{"formula": "Fe2RhSi", "sg": "R-3m", "xc": "r²SCAN", "formation energy [eV/atom]": -0.4}
{"formula": "niobium vanadium boride NbVB", "sg": "Cmcm, #63", "xc": "r²SCAN", "formation energy [eV/atom]": -0.5}
{"formula": "barium iron tungsten oxide Ba2FeWO6", "sg": "P4mm, #99", "xc": "r²SCAN+U", "formation energy [eV/atom]": -2.6}
{"formula": "rhodium vanadium oxide RhVO4", "sg": "Cmmm, #65", "xc": "r²SCAN", "formation energy [eV/atom]": -1.8}
{"formula": "copper magnesium hafnium oxide Cu3Mg4HfO12", "sg": "Im-3, #204", "xc": "GGA-PBEsol", "formation energy [eV/atom]": -1.6}
{"formula": "BaMnC2O6", "sg": "R-3c, #167", "xc": "r²SCAN", "formation energy [eV/atom]": -2.1}
{"formula": "lithium chromium oxide Li13Cr5O18", "sg": "P-1, #2", "xc": "r²SCAN+U+rVV10", "formation energy [eV/atom]": -2.1}
{"formula": "intermetallic NiAl3", "sg": "Fm-3m, #225", "xc": "r²SCAN", "formation energy [eV/atom]": -0.1, "lab value": "NiAl3 (Pnma): formation enthalpy = -150.6 kJ/mol"}
{"formula": "manganese oxide MnO", "sg": "P321, #150", "xc": "r²SCAN+U", "formation energy [eV/atom]": -1.7, "lab value": "MnO (Fm-3m): formation enthalpy = -385.2 kJ/mol, or -1.996 eV/atom (powder, tabulated thermochemical value)"}
{"formula": "Mg2FeIr5B2", "sg": "P4/mbm", "xc": "r²SCAN", "formation energy [eV/atom]": -0.5}
{"formula": "NiFe2VO6", "sg": "P21", "xc": "r²SCAN", "formation energy [eV/atom]": -1.8}
{"formula": "NbBr4", "sg": "Cc", "xc": "r²SCAN+D4", "formation energy [eV/atom]": -1.0}
{"formula": "potassium lithium lutetium antimonide K2LiLuSb2", "sg": "P-4m2, #115", "xc": "r²SCAN", "formation energy [eV/atom]": -0.9}
{"formula": "UTa4Si3", "sg": "I4/mcm", "xc": "GGA-PBE", "formation energy [eV/atom]": -0.4}
{"formula": "manganese cobalt phosphide MnCoP2", "sg": "Pmn2_1, #31", "xc": "GGA-PBE", "formation energy [eV/atom]": -0.6}
{"formula": "NaCdSb", "sg": "Pnma", "xc": "r²SCAN", "formation energy [eV/atom]": -0.4}
{"formula": "Li5Fe4O8", "sg": "P1", "xc": "r²SCAN", "formation energy [eV/atom]": -1.8}
{"formula": "cesium potassium chloride Cs3KCl4", "sg": "P4/mmm, #123", "xc": "r²SCAN+rVV10", "formation energy [eV/atom]": -2.3}
{"formula": "sodium cobalt oxide Na4CoO4", "sg": "Cmcm, #63", "xc": "r²SCAN", "formation energy [eV/atom]": -1.4}
{"formula": "yttrium thorium sulfide YTh2S4", "sg": "P4/mmm, #123", "xc": "r²SCAN", "formation energy [eV/atom]": -2.2}
{"formula": "NaAcS2", "sg": "I41/amd", "xc": "HSEsol", "formation energy [eV/atom]": -2.0}
{"formula": "AsSeS", "sg": "P3_121, #152", "xc": "r²SCAN", "formation energy [eV/atom]": -0.1}
{"formula": "intermetallic Lu2ScTl3", "sg": "Cmmm, #65", "xc": "r²SCAN", "formation energy [eV/atom]": -0.3}
{"formula": "intermetallic LaCu12Be", "sg": "Fm-3c, #226", "xc": "r²SCAN+rVV10", "formation energy [eV/atom]": -0.1}
{"formula": "intermetallic UAu2Bi7", "sg": "P-3m1, #164", "xc": "r²SCAN", "formation energy [eV/atom]": -0.1}
{"formula": "(SCl2)(POCl3)", "sg": "P-1", "xc": "r²SCAN+D4", "formation energy [eV/atom]": -0.9}
{"formula": "barium hafnium rhenium oxide Ba2HfReO6", "sg": "Pmma, #51", "xc": "r²SCAN", "formation energy [eV/atom]": -3.0}
{"formula": "MnRuOs3", "sg": "Cmcm", "xc": "r²SCAN", "formation energy [eV/atom]": 0.0}
{"formula": "Ni3HgPbS2", "sg": "R-3m", "xc": "r²SCAN", "formation energy [eV/atom]": -0.4}
{"formula": "CsMgSb", "sg": "P4/nmm", "xc": "r²SCAN+rVV10", "formation energy [eV/atom]": -0.8}
{"formula": "yttrium zirconium oxide Y2Zr4O11", "sg": "Cm, #8", "xc": "GGA-PBE", "formation energy [eV/atom]": -3.5}
{"formula": "rhenium ruthenium phosphide ReRuP", "sg": "P-62m, #189", "xc": "r²SCAN", "formation energy [eV/atom]": -0.3}